Computed values

| compound | symmetry | case | theory | remark | result | observed |
|---|---|---|---|---|---|---|
| B2Mo3 | P4/mbm, No. 127 | - | DFT (r2SCAN) | - | D_calc 9.046 g cm⁻³; mean nearest-neighbour distance 2.192 Å; a-axis length 6.011 Å; lattice parameter c 3.144 Å; mean distance between the Mo site and its first-shell neighbors 2.499 Å | density = 9.071 g/cm³ (X-ray density), a = 6.002, c = 3.146 Å (D5a, tetragonal) |
| Mg2Se4TeZn3 | R3m, No. 160 | -3.6% uniaxial strain along [1-100] | DFT (r2SCAN) | - | volume 25.0 Å3/atom | - |
| L12 CrPt3 | Pm-3m | +2.25% biaxial strain in the (110) plane, other dimensions held | r2SCAN+SOC | - | magnetic moment per atom 0.77 Bohr magnetons per atom | unstrained Cr0.25Pt0.75 (Pm-3m): saturation moment per atom = 0.63 μB (spontaneous magnetization) |
| Hf2PtS4Se2 | P3m1, No. 156 | - | rVV10 | without LO-TO splitting | top zone-centre optical mode 313 cm-1 | - |